First-principles data

- Cd7S5Se2 in R3m, neutral Se on the S site (Se_S) (site 1 of 5), 42-atom cell: HSE06@PBE calculated largest eigenvalue gap in the neighborhood of the Fermi level 1.370 eV, calculated occupied-unoccupied gap 1.370 eV
- magnesium gallium aluminum oxide Mg3GaAlO6 in R3m, Cl dopant on an O site (Cl_O) (site 4 of 6), 1 in 24: revPBE+D3(BJ) calculated largest eigenvalue gap in the neighborhood of the Fermi level 1.933 eV, calculated occupied-unoccupied gap 0.000 eV
- WMoTe4 in P-3m1: HSE06@PBE calculated largest eigenvalue gap in the neighborhood of the Fermi level 1.113 eV, calculated occupied-unoccupied gap 1.113 eV
- ScAlO3 perovskite in Pnma: DFT (r2SCAN) calculated largest eigenvalue gap in the neighborhood of the Fermi level 5.159 eV, calculated occupied-unoccupied gap 5.159 eV
- indium gallium selenide InGaSe2 in P-3m1, under -1.2% of biaxial strain in the (0001) plane: PBE0 calculated largest eigenvalue gap in the neighborhood of the Fermi level 2.167 eV, calculated occupied-unoccupied gap 2.167 eV
- W2SSe3 in P3m1, neutral Se vacancy defect (Vac_Se) (site 1 of 3), 24-atom cell: DFT (PBE) calculated largest eigenvalue gap in the neighborhood of the Fermi level 0.547 eV, calculated occupied-unoccupied gap 0.547 eV
- tin sulfide SnS2, freestanding sheet: PBE+D3 calculated largest eigenvalue gap in the neighborhood of the Fermi level 1.607 eV, calculated occupied-unoccupied gap 1.607 eV
- magnesium bismuth titanium sulfide MgBi2TiS6 in R3: DFT (PBE) calculated largest eigenvalue gap in the neighborhood of the Fermi level 0.845 eV, calculated occupied-unoccupied gap 0.845 eV
- Mg6S2Se3Te in P3m1, neutral Se vacancy defect (Vac_Se) (site 3 of 3), 48-atom cell: DFT (PBEsol) calculated largest eigenvalue gap in the neighborhood of the Fermi level 1.375 eV, calculated occupied-unoccupied gap 1.375 eV
- scandium indium aluminum nitride Sc2InAlN4 in P2/m, neutral Sc on the In site (Sc_In), 32-atom cell: hybrid DFT (HSE06) calculated largest eigenvalue gap in the neighborhood of the Fermi level 2.353 eV, calculated occupied-unoccupied gap 2.353 eV
- Ge2Si3C5 in P3m1: GFN1-xTB (tight binding) calculated largest eigenvalue gap in the neighborhood of the Fermi level 2.713 eV, calculated occupied-unoccupied gap 2.713 eV
- SnGeS4, freestanding sheet: HSE06@PBE calculated largest eigenvalue gap in the neighborhood of the Fermi level 2.304 eV, calculated occupied-unoccupied gap 2.304 eV
- WSSe, I dopant on a S site (I_S) in a sheet, 1 in 12: RPBE calculated largest eigenvalue gap in the neighborhood of the Fermi level 1.529 eV, calculated occupied-unoccupied gap 0.000 eV
- kesterite Cu2ZnSnS4, Cl dopant on a S site (Cl_S), 25% Cl: PBEsol+U calculated largest eigenvalue gap in the neighborhood of the Fermi level 1.018 eV, calculated occupied-unoccupied gap 0.000 eV
- WMoSe4 in Pmmn, neutral Mo-on-W antisite, 24-atom cell: rev-vdW-DF2 calculated largest eigenvalue gap in the neighborhood of the Fermi level 0.849 eV, calculated occupied-unoccupied gap 0.849 eV; vs lab value: Mo0.5W0.5Se2 (monolayer, P63/mmc): optical gap = 1.65 eV (monolayer, 12 K, photoluminescence)
- rock-salt SrO: LAK calculated largest eigenvalue gap in the neighborhood of the Fermi level 3.835 eV, calculated occupied-unoccupied gap 3.835 eV; vs lab value: band gap = 5.8 eV